Simulation summary

Compound, Symmetry, Case, Functional, Remark, Result, experimental value
Sn4Si3C, P3m1, -, HSE06, -, bulk elastic modulus 72 GPa, -
Sr2AlO3H, #107, -, SevenNet-0 (machine-learned potential), -, elastic tensor component C44 48.80 GPa; Voigt-Reuss-Hill Poisson ratio ν_VRH 0.259; isotropic aggregate VP 5.870 km/s; vt (polycrystal) 3.349 km/s; Debye temperature (elastic) 466.2 K, -
Pd2Au, #139, -, HSE06, -, density of electronic states g(E) within roughly 0.2 eV on either side of the Fermi level 0.633 states/eV per atom; mean magnitude of the group velocity on the Fermi surface 5.391 10⁵ m/s, -
YAgS2, #19, -, PBEsol, -, vt (polycrystal) 2.381 km/s; Debye temperature (elastic) 286.8 K, -
ThOHI, #166, -, MACE-MPA-0+D3(BJ) (machine-learned potential), -, volume per atom 20.6 Å³/atom, -
Pd, Fm-3m, -0.75% biaxial strain in the (111) plane, PET-MAD-S 1.6 (machine-learned potential), -, volume per atom 14.8 Å³/atom, unstrained Pd (Fm-3m): volume = 14.71 Å³/atom (diffraction)
LaLuCo2Si2, #74, -, r2SCAN, without LO-TO splitting, top zone-centre optical mode 400 cm⁻¹, -
Cs2Mg3SiAs4, #21, -, r2SCAN, -, harmonic average of the effective mass of holes over crystal directions 0.901 m_0; largest normal-mode wavenumber at the simulation cell's Brillouin-zone center 376.4 cm⁻¹, -
TiAl2Si, #139, -, SevenNet-l3i5 (machine-learned potential), -, volume per atom 15.1 Å³/atom, -
TiRhBi, #216, -, vdW-DF3-opt2, -, volume per atom 20.2 Å³/atom, -
Ag4CdN2, #166, -, PBEsol, -, density of electronic states g(E) within roughly 0.2 eV on either side of the Fermi level 0.322 states/eV per atom, -
AgNiP, #216, -, PBEsol, -, volume per atom 14.6 Å³/atom, -
BaCaH2N2, #109, -, PBEsol, -, effective mass of electrons 0.31 m_0, -
K3NaMoWO8, #156, +1% strain applied along the [11-20] axis, r2SCAN+D3(BJ)-ATM, -, theoretical Eg 5.02 eV, -
CaPbO3, #148, at the lattice parameters of CaSnO3, PBE0, -, theoretical Eg 4.16 eV, -
ordered Ba0.5Ca0.5Te, #160, -, LDA, doubtful: it includes the strain energy of another functional's geometry, E_f -1.65 eV per atom, -
CaCd5, #191, -, WC, -, density of electronic states g(E) within roughly 0.2 eV on either side of the Fermi level 0.389 states/eV per atom, -
AuCu, I41/amd, -, PBEsol, -, density of electronic states g(E) within roughly 0.2 eV on either side of the Fermi level 0.286 states/eV per atom; mean magnitude of the group velocity on the Fermi surface 11.17 10⁵ m/s, -
B4P2AsSb, #160, under 6 GPa, PBEsol, -, a 3.327 Å; c 32.73 Å; density 4.793 g/cc; ⟨dNN⟩ 1.984 Å; shortest bond length from Sb to its first coordination sphere 2.120 Å; maximum first-shell bond length around antimony 2.229 Å, -
Ta5Nb, #65, -, HSE06, -, density of electronic states g(E) within roughly 0.2 eV on either side of the Fermi level 1.044 states/eV per atom; Hill shear modulus 59.30 GPa; E_Hill 161.9 GPa; Voigt-Reuss-Hill Poisson ratio ν_VRH 0.365; isotropic aggregate VP 4.278 km/s; vt (polycrystal) 1.970 km/s, -
Ag2HgSiTeSe3, #31, -, r2SCAN, -, E_f -0.27 eV per atom, -
ordered ZrS1.5Te0.5, #156, at the lattice parameters of Pt2S3Te, HSE06+D3(BJ), doubtful: it relaxed to a cell whose proportions differ from the given one's by over 8%, minimum optical phonon frequency ω_min at the Γ point (imaginary modes negative) 90.81 cm⁻¹, -
Nb5Mo3, #123, -, mBEEF, -, E_f -0.12 eV per atom, -
PdPt5Ag2, #71, -, EAM (force field), without LO-TO splitting, top zone-centre optical mode 219 cm⁻¹, -